formula & symmetry & system & method & remark & result & measured \\
\hline
Ni1 Si2 & I4/mcm & +2.4% biaxial strain in the (001) plane & MACE-MPA-0 (machine-learned potential) & - & atomic volume 13.1 Å³/atom & unstrained Ni1 Si2 (Fm-3m): volume 13.17 Å³/atom (diffraction) \\
Ba3 Hf1 O9 Ti2 & Pmm2 & - & PBE & - & a-axis lattice constant 4.086 Å; cell length b 12.13 Å; lattice parameter c 4.183 Å; mass density 6.650 g/cc; mean distance to the closest neighbouring atom 2.129 Å & - \\
Co3 O8 Zn2 & P6$_3$mc & - & r2SCAN & - & largest on-site spin moment 0.682 Bohr magnetons & - \\
O4 Zn3 & Fd-3m & - & PBEsol & - & formation energy from the elements -1.07 eV/atom & - \\
TaNbP2 & P1 & - & PET-OMat-S (machine-learned potential) & - & Hill shear modulus 111.8 GPa; Hill-averaged Young's modulus 282.3 GPa; highest phonon frequency at q = 0 for the cell used in the calculation 401.2 cm⁻¹; total energy with respect to the C2-ordered phase 0.251 meV/atom & - \\
Ge2 Hf1 Pb1 & P-4m2 & - & PBEsol & - & atomic volume 29.8 Å³/atom & - \\
N2 Si1 Zn1 & R3m & -1.6% biaxial strain in the (0001) plane & PET-OMAD-S (machine-learned potential) & without LO-TO splitting & highest Γ-point phonon frequency 1010 cm⁻¹ & - \\
Ba3 O9 Sn1 Ti2 & Cmm2 & - & LAK & doubtful & electron band mass 1.19 m0 & - \\
As4Se4BrClI2 & - & sheet, +0.75% uniaxial strain along a shortest lattice vector & PBE & - & calculated minimum vertical band gap 1.389 eV & - \\
Cd3 Pt3 Sn2 & Pm & - & MACE-MPA-0 (machine-learned potential) & doubtful: it relaxed to a cell whose proportions differ from the given one's by over 8% & bulk modulus B 73 GPa & - \\
W2Se3Te & - & sheet & PBEsol & doubtful & electron affinity (EA) 3.44 eV & - \\
Ba2 Nb1 O6 Ru1 & Fm-3m & - & PBE & - & atomic volume 13.6 Å³/atom & - \\
Ni4 Sb4 Sc1 Y3 & P-43m & - & MACE-MPA-0 (machine-learned potential) & - & bulk modulus B 99 GPa & - \\
MoRu & R-3m & - & r2SCAN & doubtful: it includes the strain energy of another functional's geometry & formation energy from the elements 0.17 eV/atom & - \\
ordered Mg$_{0.5}$Zn$_{0.5}$Se & R3m & at 4.5 GPa & PBEsol+U & - & m$_h$* (harmonic average over directions) 0.369 m0 & - \\
Ge2SSe & R-3m & - & GW (G0W0@PBE) & doubtful: the gap is so narrow that the bands may be crossed or inverted & calculated band gap E$_g$ 0.11 eV & Ge2SSe (alloy, Pnma): band gap 1.38 eV (polarised absorption and photoreflectance) \\
Mn1 Mo1 & Cmmm & +0.5% uniaxial strain along [100] & PBEsol & - & a-axis lattice constant 3.085 Å; cell length b 4.225 Å; lattice parameter c 4.059 Å; mass density 9.469 g/cc; mean distance to the closest neighbouring atom 2.549 Å; minimum distance from Mn to its nearest neighbors 2.549 Å & - \\
NaAgS & Pnma & - & SevenNet-0 (machine-learned potential) & - & lowest zone-centre optic mode frequency (negative when imaginary) 28.33 cm⁻¹ & - \\
Li2HfMoO6 & R3 & - & PET-OMat-S (machine-learned potential) & - & c$_{44}$ 76.49 GPa; Poisson's ratio ν$_H$ in the Hill approximation 0.235; longitudinal wave speed c$_L$ in a polycrystal 5.978 km s⁻¹; aggregate shear-wave velocity V$_S$ 3.516 km s⁻¹; elastic Debye temperature θ$_D$ 524.0 K & - \\
ordered Ga$_{0.5}$Al$_{0.5}$P & R3m & - & PBEsol & - & atomic volume 20.3 Å³/atom & - \\
Ag9 Cu1 In2 Sn4 & Cm & +2% uniaxial strain along [100] & MACE-MPA-0 (machine-learned potential) & - & atomic volume 20.3 Å³/atom & - \\
Fe2 Mn1 Pt1 & P3m1 & - & SevenNet-0 (machine-learned potential) & - & c$_{44}$ 32.09 GPa; Poisson's ratio ν$_H$ in the Hill approximation 0.344; longitudinal wave speed c$_L$ in a polycrystal 4.306 km s⁻¹; aggregate shear-wave velocity V$_S$ 2.099 km s⁻¹; elastic Debye temperature θ$_D$ 299.7 K & - \\
ordered AlP$_{0.5}$As$_{0.5}$ & Cm & on the lattice of Ga2PAs & PBE & without LO-TO splitting & highest Γ-point phonon frequency 414 cm⁻¹ & - \\
Hf1 Nb1 O6 Sr2 & P4/mmm & - & PBEsol & - & formation energy from the elements -3.20 eV/atom & - \\
Ba2 Cr2 O7 Si1 & P2$_1$ & - & PBE+U & - & calculated E$_g$ sampled on the k-grid (possibly larger than the full-zone gap, set to 0 when less than 0.1 eV) 1.43 eV & - \\
TiFe & Pm-3m & - & PBE & doubtful & average electron speed at the Fermi level 4.114 10⁵ m/s & - \\
Cu2NiSnS4 & Fmm2 & - & PBEsol & - & DOS near E$_F$ (about ±0.4 eV) 0.595 states/eV per atom & - \\
ordered Hf$_{0.25}$Zr$_{0.75}$O$_2$ & Amm2 & - & PBE & - & atomic volume 11.5 Å³/atom & - \\
WGe2 & I4/mmm & +1% biaxial strain in the (100) plane & r2SCAN & - & atomic volume 15.3 Å³/atom & - \\
Sc2TaNbAg4 & Pmm2 & - & PBEsol & - & DOS near E$_F$ (about ±0.2 eV) 1.140 states/eV per atom & - \\
Mn1 O2 Zn1 & P3m1 & -1.5% biaxial strain in the (0001) plane & PBE & - & total magnetic moment per atom 1.24 μB/atom & - \\
Al1 Nb1 O4 & Pnc2 & -2.25% biaxial strain in the (100) plane & PBEsol & - & atomic volume 9.8 Å³/atom & - \\